Formula	Symmetry	Case	Theory	Remark	Result	observed
TiW2Re	F-43m	-	r²SCAN	-	E$_{f}$ -0.2 eV/atom	-
Ag2 O3 S1(110)	P2$_{1}$/c, No. 14	-	r²SCAN	-	E$_{surf}$ 0.4 J/m²	-
Bi2 Co1 O6	P321, No. 150	-	r²SCAN	the magnetic order is undecided	magnetic moment per atom 0.0 μB/atom	-
α2-Ti$_{3}$Ga(10$\bar{1}$0)	-	-	GGA-PBEsol	-	E$_{surf}$ 2.1 J/m²	-
Hf1 Te3	P2$_{1}$/m, No. 11	-	Eliashberg theory (on r2SCAN's linear response, with PBEsol's spin-orbit correction)	-	r2SCAN λ⟨ω²⟩ with spin-orbit correction where applied 89 meV²; logarithmic moment ω$_{log}$ of the Eliashberg spectral function at the r2SCAN level, after any spin-orbit correction 9.9 meV	-
MgMnO$_{3}$ ilmenite	-	-	HSE	-	cutoff MFP giving half of the total lattice thermal conductivity at room temperature by the BTE with the HSE06 hybrid functional 56.3 nm; τ$_{4ph}$⁻¹/τ$_{tot}$⁻¹ for heat-carrying phonons at room temperature (HSE06, Boltzmann equation) 4.0 %	-
BiGaO3	Pcca	-	HSE06 with independent particles, at long wavelengths	-	static-limit birefringence Δn(0) at the HSE06 independent-particle level 0.078; zero-frequency refractive index n(0) from HSE06 bands in the IPA 2.08	-
Be3 Te4 Zn1	R3m, No. 160	-	r²SCAN	-	shear modulus G 36 GPa; modulus of elasticity in tension 90 GPa	-
Au1 In1 Se2	I$\bar{4}$2m, No. 121	-	r²SCAN	-	crystallographic density D$_{x}$ 6.74 g/cm3; E$_{compound}$ − E$_{competing}$ phases -9 meV per atom; E$_{coh}$ 3.19 eV/atom	-
Ag1 Hg2 In1 S4	Pmn2$_{1}$, No. 31	-	r²SCAN	-	E$_{f}$ -0.4 eV/atom	-
Cu2 Ga2 S1 Se3	C2, No. 5	-	r²SCAN	-	E$_{f}$ -0.6 eV/atom	-
Sn1 Te4 Zr1	Cmc2$_{1}$, No. 36	-	r2SCAN+rVV10	-	bulk modulus K 26 GPa	-
Hf1 Li1 Se2	P$\bar{3}$m1, No. 164	-	r2SCAN+rVV10, from the Fermi surface	-	average plasma frequency ω$_{p}$ 4.31 eV	-
TiMoN2	Pmmn	(111) surface	r²SCAN	-	vacuum work function 4.1 eV	-
Cu2Mg(PO4)2	P1	-	r2SCAN+U+rVV10	-	magnetic moment per atom 0.0 μB/atom	-
Nb5 Rh1	Cmmm, No. 65	-	r²SCAN	-	cell volume per atom 17 Å³ per atom	-
Al3 Au1 Y3	C2/m, No. 12	-	GGA-PBEsol	-	bulk modulus K 78 GPa	-
Al1 O8 Rb1 Si3	P$\bar{1}$, No. 2	-	r²SCAN	-	shear modulus G 31 GPa; modulus of elasticity in tension 79 GPa	-
ScTi5N4	C2/m	-	r²SCAN	-	crystallographic density D$_{x}$ 4.85 g/cm3; E$_{compound}$ − E$_{competing}$ phases 67 meV per atom; E$_{coh}$ 6.30 eV/atom; electronic density of states at the Fermi level N(E$_{F}$) 0.40 per eV per atom	-
Ge1 Se3 Tl2	P$\bar{1}$, No. 2	-	strained cells' levels (r2SCAN, without spin-orbit coupling)	-	deformation potential Ξ of the conduction band 0.9 eV	-
Pd3 Rh1 Sb8	P2/m, No. 10	-	r²SCAN	-	phonon-limited resistivity at room temperature along the most conductive direction (r2SCAN) 17.33 μΩ·cm	-
antiperovskite Ca$_{3}$SnO	Pm$\bar{3}$m, No. 221	temperature: 300	HSE	-	κ$_{L}$,c (300 K, BTE, HSE06) 6.25 W/mK	Ca3SnO (Pm-3m): thermal conductivity = 1.7 W/(m K) (polycrystal, doped, 290 K, four-contact measurement)
O3 Sr1 Zn2	Cmc2$_{1}$, No. 36	-	HSE	-	calculated smallest direct gap 3.31 eV; calculated band-gap energy (incl. SOC) 3.31 eV; crystallographic density D$_{x}$ 5.16 g/cm3; E$_{compound}$ − E$_{competing}$ phases 7 meV per atom	-
α-SrSiO$_{3}$	C2/c, No. 15	temperature: 300, mass of: Sr, mass: 19.0	Boltzmann equation in r2SCAN, with Sr's mass set to 19	-	relative coherence contribution to the lattice thermal conductivity at room temperature (BTE, r2SCAN, one element's mass changed) 13.23 %; relative weight of four-phonon processes in the scattering of heat-conducting phonons at room temperature after changing the mass of one atomic species (r2SCAN Boltzmann transport) 5.4 %; phonon mean free path at 50% cumulative lattice thermal conductivity at room temperature (BTE, r2SCAN, one element's mass changed) 44.8 nm; a-axis lattice thermal conductivity κ$_{lat}$ at room temperature with mass substitution on one element (r2SCAN, phonon BTE) 3.56 W/mK; phonon thermal conductivity along the b axis at room temperature from r²SCAN Boltzmann transport calculations with the mass of one atomic species modified 3.53 W/mK; r²SCAN Boltzmann transport lattice thermal conductivity κ$_{lat}$ along c at room temperature with an artificial mass for one element 4.52 W/mK	-
B2 Cr1 Ta2(100)	P4/mbm, No. 127	non-spin-polarized	r²SCAN	-	E$_{surf}$ 4.0 J/m²	-
ZnAlPS	R3m	(11-20) surface	r²SCAN	-	ionization potential (IP) 5.8 eV	-
zinc-blende GeSi	F$\bar{4}$3m, No. 216	-	Boltzmann equation in r2SCAN	-	Wigner coherence term as a fraction of the total lattice thermal conductivity at room temperature (r2SCAN, Boltzmann transport) 0.23 %; κ$_{L}$,max/κ$_{L}$,min at room temperature (r2SCAN, BTE) 1.00; smallest eigenvalue of the κ$_{L}$ tensor at room temperature (r2SCAN-BTE) 135.15 W/mK; mean relative spectral width of the phonon modes at room temperature from Boltzmann transport theory at the r²SCAN level 0.16 %; κ$_{l}$,avg (300 K, phonon BTE, r2SCAN) 135.15 W/mK; r2SCAN orientationally averaged lattice thermal conductivity κ$_{lat}$ for 20 nm grains at room temperature 10.39 W/mK	-
CsCl-type FeSi	-	-	r²SCAN	-	cell volume per atom 10 Å³ per atom	-
Bi1 Cu1 Sr1	P6$_{3}$/mmc, No. 194	-	r2SCAN+rVV10	-	E$_{f}$ -0.6 eV/atom	-
In1 Sc1 Zr2	P4/mmm, No. 123	-	r2SCAN, from the optical spectrum	-	free-carrier plasma frequency ω$_{p}$ 2.92 eV	-
O4 S1 Te1(11$\bar{1}$)	Cc, No. 9	-	r2SCAN+rVV10	-	E$_{surf}$ 0.5 J/m²	-
ZnSnAsP	Cc	-	G₀W₀@r2SCAN	-	fast impact-ionisation onset E$_{onset}$ (electrons, G0W0) 5.11 eV; one-shot GW band gap adopted for the impact-ionization rate calculation 1.20 eV; fast impact ionisation onset E$_{onset}$ for holes (G₀W₀) 4.2 eV; hot-electron lifetime 15 eV above the conduction band edge (G0W0) 0.50 fs	-